HSE run on trigonal Ga5InP6 (space group #156) finished: volume = 21.3 Å3/atom
GGA-PBEsol run on wurtzite gallium arsenide, under biaxial strain of +3% in the (11-20) plane finished: volume = 24.0 Å3/atom [observed: unstrained GaAs (F-43m): volume = 22.59 Å³/atom (diffraction)]
LDA run on InGaSe2 (space group Cm) finished: volume = 23.2 Å3/atom
r²SCAN run on Hf4CN2 (space group I-4m2) finished: D(E) averaged from about 0.2 eV below to about 0.2 eV above E_F = 0.542 states/eV per atom
GGA-PBEsol run on tetragonal AuClRb2 (space group #123) finished: volume = 31.0 Å3/atom
r²SCAN+rVV10 run on monoclinic Cu2Se2SiTe2Zn (space group #5) finished: reciprocal of the direction-averaged inverse hole effective mass = 0.267 m0
GGA-PBEsol run on ZrSn2SiO8 (space group Cmm2) finished: isotropic aggregate V_S = 4.206 km/s, θ_D from elastic constants = 624.6 K
GGA-PBEsol run on tetragonal AgZn2Zr3 (space group #123) finished: ρλ along the c-axis = 20.77 10⁻¹⁶ Ω m²